Calculated properties

Crystal, Symmetry, Case, Method, Remark, Computed band gap [eV], measured
Mg₆NZn₂, "P4/mmm, no. 123", -, HSE, -, 0.00, -
CdI2-type HfS₂, -, "+1.5% equibiaxial strain in (0001), other strain components zero", r2SCAN+D3(BJ), -, 1.46, HfS2 (P-3m1): band gap 1.96 eV (n-type)
Ba4As2ClBr, P2/m, on the lattice of Sr4As2ClBr, HSE, -, 1.36, -
GaN₂Sc, "Amm2, no. 38", keeping the ScInN₂ lattice, PBE0, -, 1.75, -
RuTa₃, "Pm-3n, no. 223", -, r2SCAN+SOC, -, 0.00, -
AgEuFS, "P4/nmm, no. 129", -, HSE, doubtful, 1.12, -
AuPd₃, "R-3m, no. 166", -, GGA-PBEsol, -, 0.00, -
Al₃Cu₅, "Cmmm, no. 65", -, HSE, -, 0.00, -
Ba₃C₈Sr, "C2, no. 5", -, GW (G₀W₀@r2SCAN), -, 4.17, -
AlGaN₂, "Pmc2₁, no. 26", "-3% equibiaxial strain in (001), other strain components zero", DD-RSH-CAM, -, 5.44, -
Nb₇Pt, "I4/mmm, no. 139", keeping the V₇Pt lattice, r²SCAN, -, 0.00, -
At₂BaCdH₂O₂, "Cm, no. 8", -, rMGGAC, -, 2.99, -
Hf2Ti2CN3, P4mm, -, revTPSS, -, 0.00, -
wurtzite GaP, "P6₃mc, no. 186", -, HSE, -, 2.21, "GaP (P63mc): band gap 2.19 eV (nanostructure, film, 10 K, photoluminescence excitation)"
Co₃Cs₂KSe₆, "C2/m, no. 12", "+2.4% equibiaxial strain in (100), other strain components zero", HSE, -, 1.45, -
Zn2STe, R3m, -, AM05, -, 0.32, ZnS0.5Te0.5 (alloy): band gap 2.36 eV